[r²SCAN+rVV10] 2H-YCuO2 in P63/mmc, at 9 GPa: effective mass of electrons = 0.77 m₀
[revTPSS] 6R-CaGe2 in R-3m: E_form = -0.56 eV per atom
[MACE-MPA-0 (machine-learned potential)] Sc2InN3 in P4/mmm, +1.5% uniaxial strain along [001]: volume = 12.1 A^3/atom
[PBE] HfZr3O8 in P-4m2, under biaxial strain of -4.5% in the (001) plane: strain along the (001) plane normal = 2.654 %
[rSCAN] Ta3SbN4O4 in Cm: calculated band gap E_g = 2.71 eV
[PBEsol] In2Ga3AlSb6 in P3m1: second-order elastic constant C44 = 20.46 GPa, Poisson's ratio (Hill) = 0.275, empirical Vickers hardness estimate = 3.753 GPa, polycrystalline longitudinal sound velocity = 3.854 km/s, transverse elastic wave velocity in the polycrystal = 2.146 km/s, elastic-constant Debye temperature T_D = 227.3 K
[PBE] MgZnO2 in P-4m2, under biaxial strain of +2% in the (001) plane: lattice parameter along the a axis = 3.350 Å, length of lattice vector c = 4.406 Å, ρ = 4.087 g/cm^3, ⟨d_NN⟩ = 1.999 Å, minimum first-shell coordination distance d_min of O = 1.993 Å, largest O–ligand distance in the first coordination shell = 2.017 Å
[r²SCAN+D3(BJ)] BiSbSeTe2, isolated sheet, -3% equibiaxial in-plane strain (remark: doubtful): electron affinity χ = 3.85 eV
[MACE-MPA-0 (machine-learned potential)] WMoSe4, sheet, +2% biaxial strain in its plane: E_strained − E_unstrained = 11.54 meV/atom, average in-plane stress (tensile positive) = 2.729 N/m
[PBEsol] In2Ga2As3P in P3m1, under biaxial strain of +3% in the (10-10) plane: length of lattice vector c = 13.97 Å, ρ = 5.039 g/cm^3, ⟨d_NN⟩ = 2.508 Å, minimum first-shell coordination distance d_min of As = 2.498 Å, largest As–ligand distance in the first coordination shell = 2.697 Å, strain along the (10-10) plane normal = -1.899 %
[SevenNet-0 (machine-learned potential)] InGa2AlO6 in Cm: volume = 11.6 A^3/atom
[PBE+D2] InGaAl2O6 in Cm, -3% uniaxial strain along [100]: calculated lowest direct bandgap = 2.879 eV
[LDA] O1-NiO2: E_form = -0.98 eV per atom
[HSE06@PBE] SiO2 in C2/m: calculated band gap E_g = 7.26 eV; vs observed: SiO2 (α-quartz, P3121): band gap = 8.9 eV
[PBE] KLiTe in P4/nmm, +2% biaxial strain in the (001) plane: lattice parameter along the a axis = 4.940 Å, length of lattice vector c = 7.627 Å, ρ = 3.098 g/cm^3, ⟨d_NN⟩ = 3.105 Å, minimum first-shell coordination distance d_min of K = 3.537 Å, largest K–ligand distance in the first coordination shell = 3.643 Å; vs observed: unstrained KLiTe (P4/nmm): a = 4.839 Å (Guinier X-ray powder diffraction)
[PBE] GeWO5 in Pm, keeping the SnWO5 lattice (remark: doubtful): near-Fermi-level density of states (DOS, window half-width ≈ 0.2 eV) = 0.050 states/eV per atom
[LDA] ZrSiSe4 in Cmmm: E_form = -0.66 eV per atom
[PBEsol] CuGe2 in I4/mcm, initially I4/mcm: near-Fermi-level density of states (DOS, window half-width ≈ 0.2 eV) = 0.369 states/eV per atom, structural energy difference relative to the Fmmm form = 2.47 meV/atom
[WC] L12 CoNi3 in Pm-3m: near-Fermi-level density of states (DOS, window half-width ≈ 0.2 eV) = 1.489 states/eV per atom, average Fermi velocity = 2.387 10⁵ m/s, spin polarisation in the vicinity of the Fermi level = -80.01 %, maximum local spin moment = 1.714 Bohr magnetons; vs observed: CoNi3 (Fm-3m): ordered moment = 1.9 μB (for Co, neutron diffraction)
[WC] Zr2Al in I4/mcm, under biaxial strain of -1% in the (001) plane: calculated band gap E_g = 0.00 eV; vs observed: unstrained Zr2Al (phase not stated): band gap = 0 eV (metallic, no gap)
[PBEsol] ZrTaN2 in P-3m1: direction-averaged resistivity scaling figure of merit (ρ_0λ) = 9.795 10⁻¹⁶ Ω m², ρλ figure of merit for basal-plane transport = 7.890 10⁻¹⁶ Ω m², Poisson's ratio (Hill) = 0.224, polycrystalline longitudinal sound velocity = 7.097 km/s, transverse elastic wave velocity in the polycrystal = 4.233 km/s, elastic-constant Debye temperature T_D = 620.0 K
[PBE] Mo2Co2NiSi4 in P3m1, under biaxial strain of -3% in the (0001) plane: near-Fermi-level density of states (DOS, window half-width ≈ 0.2 eV) = 0.390 states/eV per atom
[PBE+D3(BJ)] WMoS4 in P-6m2: volume = 17.3 A^3/atom
[MACE-MPA-0 (machine-learned potential)] AuInSn in Cm, +3% equibiaxial strain in (001), other strain components zero: E_strained − E_unstrained = 17.08 meV/atom, avg. in-plane stress (+ = tension) = 3.264 GPa
[MACE-MPA-0 (machine-learned potential)] ZrTi3O8 in P-4m2, P = 12 GPa: volume = 11.8 A^3/atom
[SevenNet-0 (machine-learned potential)] NaKO in F-43m (remark: without LO-TO splitting): highest-frequency Γ mode without LO–TO splitting = 221 1/cm
[HSE06@PBE] W2SeTe3, isolated sheet, +1.5% in-plane uniaxial strain perpendicular to the shortest lattice vector (remark: doubtful): VBM depth below vacuum = 4.79 eV
[GFN1-xTB (tight binding)] dhcp Pd in P6_3/mmc, +3% equibiaxial strain in (0001), other strain components zero: E_strained − E_unstrained = 27.44 meV/atom, avg. in-plane stress (+ = tension) = 7.887 GPa
[PET-OMAD-S (machine-learned potential)] TiWO5 in Pmn2_1, +2.4% equibiaxial strain in (001), other strain components zero: E_strained − E_unstrained = 14.58 meV/atom, avg. in-plane stress (+ = tension) = 6.842 GPa
[r²SCAN+D3(BJ)] GeC in P6_3/mmc, initially P63/mmc: E_form = 0.82 eV per atom
[PBEsol] SnSi2O6 in C222: calculated band gap E_g = 3.15 eV
[MACE-MPA-0 (machine-learned potential)] ErCoAgB2 in I-4m2: Hill shear modulus = 27.35 GPa, Young's modulus (Voigt–Reuss–Hill average) = 76.96 GPa, second-order elastic constant C11 = 200.6 GPa, second-order elastic constant C12 = 115.8 GPa, second-order elastic constant C13 = 95.05 GPa, second-order elastic constant C33 = 225.8 GPa